Task: estimate the MN12-SX result for HfPtS4 (P-3m1) (on the lattice of HfZrS4).
Answer: computed band gap Eg 1.86 eV

Task: estimate the optB88-vdW result for ScAlO3 (P21/m).
Answer: enthalpy of formation -3.69 eV/atom

Task: estimate the PBEsol result for AuPt3 (Cmmm).
Answer: computed band gap Eg 0.00 eV

Task: estimate the HSE06 result for Zr3PtS3Se5 (P3m1).
Answer: computed smallest direct gap 1.289 eV and harmonic mean of the directional hole effective masses 0.286 m₀

Task: estimate the r2SCAN result for HfBC (P63/mmc).
Answer: phonon resistivity ρph perpendicular to c at room temperature 21.94 micro-ohm cm, 300 K lattice-scattering resistivity along c 22.51 micro-ohm cm, λ 1.174 and electron mean free path at room temperature 3.573 nm

Q: What does r²SCAN+D3(BJ) give for SnCdAg2S2Se2 (C2)?
A: The enthalpy of formation is -0.44 eV/atom.

Q: What does HSE06 give for AgLi2PS4 (I-42m) (+6.75% shear strain between [100] and [001])?
A: The computed smallest direct gap is 3.762 eV, the strain energy Es is 5.607 meV/atom and the shear stress is 1.334 GPa.

Q: What does PBEsol+D3(BJ) give for Al2SrS4 (I422) (under biaxial strain of +1.6% in the (110) plane) (remark: without LO-TO splitting)?
A: The ω_max(Γ) is 509 1/cm.

Task: estimate the r2SCAN result for PdGaSn (F-43m).
Answer: enthalpy of formation -0.39 eV/atom

Task: estimate the HSE06 result for ZrCuSe2 (P-3m1).
Answer: computed band gap Eg 0.00 eV

Task: estimate the SevenNet-0 (machine-learned potential) result for VPd2Au (P4/mmm) (-0.75% uniaxial strain along [100]).
Answer: softest optical mode frequency at q = 0 (negative if unstable) 71.36 1/cm

Q: What does rSCAN give for ordered Mg0.5Zn0.5Te (P-4m2) (+2.4% axial strain in the [001] direction)?
A: The computed smallest direct gap is 2.025 eV.

Q: What does PBEsol give for Mg7S2Se3Te2 (R3m) (+2% biaxial strain in the (0001) plane, other dimensions held)?
A: The softest optical mode frequency at q = 0 (negative if unstable) is 24.21 1/cm, the average high-frequency dielectric constant is 4.936 and the long-wavelength refractive index n∞ averaged over polarisation directions is 2.222.

Task: estimate the PBEsol result for AlSb.
Answer: cell volume per atom 29.3 Å3/atom
Experiment gives it a volume of 28.86 Å³/atom (diffraction).

Task: estimate the PBE0 result for AlIrHfMg (F-43m).
Answer: computed band gap Eg 2.19 eV

Task: estimate the r2SCAN result for Au4Pt3Ni (R-3m).
Answer: theoretical density 18.70 g/cm3, average nearest-neighbour interatomic distance 2.817 Å, a 5.634 Å, c-axis length 13.87 Å, average bond length from Pt to its 12 closest atoms 2.822 Å and average bond length from Ni to its 12 closest atoms 2.822 Å